Compound; Space group; Case; Theory; Remark; Result; experimental value
marcasite FeS2; -; +1.5% biaxial strain in the (001) plane; WC; -; effective mass of electrons 1.50 mₑ; -
AlWN2; No. 164; -; PBEsol; -; cell volume per atom 9.2 Å³ per atom; -
Co9PtNi2; No. 123; -; r²SCAN+rVV10; -; net spin moment 1.54 Bohr magnetons per atom; -
HfNb7C2N6; No. 25; at 15 GPa; PBE; -; cell volume per atom 10.5 Å³ per atom; -
CoNi2; P-3m1; +4.5% shear strain between [1-100] and [0001]; r²SCAN+rVV10; -; net spin moment 1.07 Bohr magnetons per atom; -
Zr3N2O3; No. 63; -1% uniaxial strain along [001]; PBEsol; -; cell volume per atom 14.0 Å³ per atom; -
MgCu2-type Be2Ti; -; at 9 GPa; rSCAN; -; calculated band gap E_g 0.00 eV; Be2Ti (Fd-3m) at ambient pressure: band gap = 0 eV (a metal, no gap)
CsLiTaNbO6; R3m; -; PBE; -; hole eff. mass (directional harmonic avg.) 1.643 mₑ; -
AlC; No. 194; -; rev-vdW-DF2; -; cell volume per atom 11.6 Å³ per atom; -
Sr2OF2; No. 65; -; r2SCAN; -; effective mass of electrons 0.56 mₑ; -
AlBN2; No. 156; -1.6% biaxial strain in the (0001) plane; PBEsol; -; static k value 9.8; -
ScFeAl2O6; No. 164; -; PBEsol; not the ground state; maximum atom-resolved spin moment 4.060 μ_B; -